DFT results

- scheelite-type KTcO$_{4}$: DFT (r2SCAN) (remark: without LO-TO splitting) top zone-centre optical mode 950 cm-1
- CO$_{2}$ (space group #225): DFT (LDA) theoretical electronic band gap 0.00 eV
- cesium bismuth niobium bromide Cs$_{4}$BiNbBr$_{12}$ (space group #166): PET-OMat-S (machine-learned potential) formation energy -1.45 eV per atom
- CuIn$_{2}$GeO$_{6}$ (space group #187): DFT (LDA) net magnetic moment μ 0.00 μB per atom
- Zr4CoPt15 (space group P4/mmm): DFT (PBE) net magnetic moment μ 0.14 μB per atom
- TaNb$_{5}$As$_{2}$P$_{4}$ (space group #44): DFT (PBEsol) formation energy -0.96 eV per atom
- copper oxide CuO (space group #131), -3% biaxial strain in the (001) plane: DFT (PBE) mean atomic volume 10.8 Å3/atom [observed: unstrained CuO (C2/c): volume 10.13 Å³/atom (diffraction)]
- rock-salt TiC (space group Fm-3m): DFT (PBE) bulk elastic modulus 252 GPa [observed: bulk modulus 240 GPa]
- Si$_{2}$GeP$_{4}$ (space group #11): PET-MAD-S 1.6 (machine-learned potential) mean atomic volume 22.2 Å3/atom
- TaNbAsP (space group #44), -3% biaxial strain in the (001) plane: DFT (PBE) near-Fermi-level density of states (DOS, window half-width ≈ 0.2 eV) 0.148 states/eV per atom, strain-induced change in total energy 34.01 meV atom⁻¹, mean biaxial stress (tension positive) -10.86 GPa
- monoclinic PtVSe2Te2 (space group No. 10): PET-OMat-S (machine-learned potential) (remark: doubtful: it includes the strain energy of another functional's geometry) formation energy -0.35 eV per atom
- chalcopyrite AgInSe$_{2}$, -1% biaxial strain in the (001) plane: DFT (PBEsol) mean atomic volume 27.1 Å3/atom [observed: unstrained AgInSe2 (I-42d): volume 27.00 Å³/atom (diffraction)]
- indium aluminum nitride InAlN$_{2}$ (space group #156), on the lattice of GaAlN2: DFT (LDA) theoretical electronic band gap 1.68 eV [observed: Al0.5In0.5N (alloy, wurtzite, P63mc): optical gap 2.56 eV (film, sputtered on sapphire, degenerate n-type 10^20-10^21 cm-3, Burstein-Moss shifted)]
- B3 HfN, at 5 GPa: DFT (LDA) near-Fermi-level density of states (DOS, window half-width ≈ 0.2 eV) 0.311 states/eV per atom
- LaCuOSe (space group P4/nmm), -1.6% biaxial strain in the (001) plane: WC theoretical smallest direct gap 1.487 eV [observed: unstrained LaCuOSe (ZrCuSiAs type, P4/nmm): band gap 2.8 eV]
- calcium strontium titanium oxide CaSrTi$_{2}$O$_{6}$ (space group #25), +0.75% uniaxial strain along [100]: rigid-ion Morse (force field) (remark: doubtful) mean atomic volume 11.8 Å3/atom
- AgCo$_{3}$InBi intermetallic (space group #187): DFT (PBE) mean atomic volume 16.4 Å3/atom
- CoPd$_{2}$Fe intermetallic (space group #10): PET-OMat-S (machine-learned potential) bulk elastic modulus 163 GPa
- SnGe6Si (space group Cm), -3% biaxial strain in the (001) plane: LAK near-Fermi-level density of states (DOS, window half-width ≈ 0.2 eV) 0.010 states/eV per atom
- Ga$_{2}$Ru intermetallic (space group #123): SevenNet-l3i5 (machine-learned potential) mean atomic volume 17.1 Å3/atom
- NiAs-type MoN (space group P63/mmc): DFT (r2SCAN) near-Fermi-level density of states (DOS, window half-width ≈ 0.2 eV) 0.436 states/eV per atom, mean carrier speed at the Fermi energy 7.386 10⁵ m/s
- cesium platinum selenide CsPt$_{2}$Se$_{3}$ (space group #166), +1% biaxial strain in the (0001) plane: TPSS theoretical smallest direct gap 1.057 eV
- SnSi$_{3}$C$_{4}$ (space group #215), +1.6% uniaxial strain along [111], other dimensions held: DFT (LDA) static k value 11.6
- Lu (space group #194), +3% biaxial strain in the (0001) plane: DFT (r2SCAN) cell parameter a 3.613 Å, unit cell dimension c 5.404 Å, crystallographic density D$_{x}$ 9.511 g/cc, mean NN distance 3.414 Å, shortest Lu nearest-neighbour distance 3.414 Å, distance from Lu to its farthest first-shell neighbor 3.613 Å [observed: unstrained Lu (P63/mmc): density 9.841 g/cm³ (293 K, given as specific gravity); unstrained Lu (hcp, P63/mmc): a = 3.509, c = 5.559 Å (X-ray diffraction)]